Task: estimate the rVV10 result for AlO in Imm2.
Answer: cell volume per atom 15.0 Å³ per atom

Task: estimate the r2SCAN+rVV10 result for Ag₂GeS₂Se₂Sr in C2, no. 5.
Answer: cell volume per atom 23.6 Å³ per atom

Task: estimate the PET-OMAD-S (machine-learned potential) result for B3P2Sb in Imm2.
Answer: cell volume per atom 13.3 Å³ per atom

Q: What does SOGGA give for Hf2AlC MAX phase in P63/mmc?
A: The cell volume per atom is 16.2 Å³ per atom.

Task: estimate the SG4 result for Mg4HgO5 in C2/m.
Answer: cell volume per atom 10.4 Å³ per atom

Task: estimate the BLYP result for NiIn2 in Fm-3m.
Answer: cell volume per atom 21.5 Å³ per atom

Q: What does DFT-r2SCAN give for indium vanadate in Cmcm, no. 63 (+1.6% uniaxial deformation along [100])?
A: The cell volume per atom is 13.6 Å³ per atom.
Experiment gives unstrained InVO4 (Cmcm) a volume of 13.53 Å³/atom (diffraction).

Task: estimate the PET-OMat-S (machine-learned potential) result for the cobalt ruthenium silicide Co₂RuSi₂ in I4/mmm, no. 139 (-1% equibiaxial strain in (001)).
Answer: cell volume per atom 12.3 Å³ per atom

Q: What does PET-OMAD-S (machine-learned potential) give for calcium trisulfide in Aea2, no. 41?
A: The cell volume per atom is 21.2 Å³ per atom.

Task: estimate the TM result for ordered TiTa₀.₅Nb₁.₅ in Cmmm, no. 65.
Answer: cell volume per atom 17.5 Å³ per atom

Task: estimate the DFT-PBEsol result for ZnAg₃ intermetallic in Pmmm, no. 47.
Answer: cell volume per atom 16.0 Å³ per atom

Task: estimate the PET-OMAD-S (machine-learned potential) result for La2PtPd in Fm-3m.
Answer: cell volume per atom 23.7 Å³ per atom

Task: estimate the EAM (force field) result for L10 FeNi.
Answer: cell volume per atom 10.3 Å³ per atom
When it is measured, the volume is 11.49 Å³/atom (diffraction).

Q: What does MACE-MPA-0 (machine-learned potential) give for CaAg2SiSe3S in P1?
A: The cell volume per atom is 25.1 Å³ per atom.

Task: estimate the DFT-PBEsol result for Zr₂Mo₃Al intermetallic in R-3m, no. 166.
Answer: cell volume per atom 17.5 Å³ per atom

Q: What does mBEEF give for WC-type hafnium monosulfide in P-6m2, no. 187 (-2.4% equibiaxial strain in (11-20))?
A: The cell volume per atom is 16.3 Å³ per atom.

Task: estimate the DFT-PBEsol result for the gold aluminum sulfide AuAlS₂ in R-3m, no. 166 (-1% equibiaxial strain in (0001)).
Answer: cell volume per atom 18.7 Å³ per atom

Q: What does DFT-r2SCAN give for LiScAgAl intermetallic in F-43m, no. 216?
A: The cell volume per atom is 16.8 Å³ per atom.

Q: What does PET-OMat-S+D3(BJ) (machine-learned potential) give for Al₂S₂Se₂Sr in Cccm, no. 66?
A: The cell volume per atom is 24.6 Å³ per atom.

Task: estimate the DFT-r2SCAN result for Ca₄PdZn intermetallic in P4/mmm, no. 123.
Answer: cell volume per atom 29.2 Å³ per atom

Task: estimate the DFT-PBEsol result for CdPb₂S₂Se in P-3m1, no. 164 (under an applied pressure of 1 GPa).
Answer: cell volume per atom 24.1 Å³ per atom

Task: estimate the Hartree-Fock result for AlBGa₂P₄ in P3m1, no. 156.
Answer: cell volume per atom 19.0 Å³ per atom

Task: estimate the HSE12s result for the hafnium titanium germanide HfTiGe in Ima2, no. 46.
Answer: cell volume per atom 17.7 Å³ per atom

Task: estimate the DFT-r2SCAN result for ZnLaScCd intermetallic in F-43m, no. 216.
Answer: cell volume per atom 24.7 Å³ per atom

Task: estimate the r2SCAN+SOC result for Ti₄CuAl₃ intermetallic in P3m1, no. 156.
Answer: cell volume per atom 16.1 Å³ per atom

Task: estimate the DFT (LDA) result for YCuIn3 in I4mm.
Answer: cell volume per atom 21.2 Å³ per atom

Q: What does PET-OMat-S+D3(BJ) (machine-learned potential) give for H₄S₃SeSr₂ in Cm, no. 8 (-1% uniaxial deformation along [001])?
A: The cell volume per atom is 21.7 Å³ per atom.

Q: What does DFT-r2SCAN give for V₂W intermetallic in I4/mmm, no. 139?
A: The cell volume per atom is 14.1 Å³ per atom.

Task: estimate the vdW-DF-C09 result for zirconium(IV) sulfide in R-3m, no. 166 (under an applied pressure of 1 GPa).
Answer: cell volume per atom 21.8 Å³ per atom

Q: What does r2SCAN+SOC give for NbV₅Ir₂ intermetallic in P-4m2, no. 115?
A: The cell volume per atom is 14.1 Å³ per atom.

Task: estimate the DFT-r2SCAN result for Ca₂AgAu intermetallic in Fm-3m, no. 225.
Answer: cell volume per atom 24.2 Å³ per atom

Q: What does r2SCAN+rVV10 give for Be₃Cd₂S₂Te₃ in R3m, no. 160?
A: The cell volume per atom is 23.5 Å³ per atom.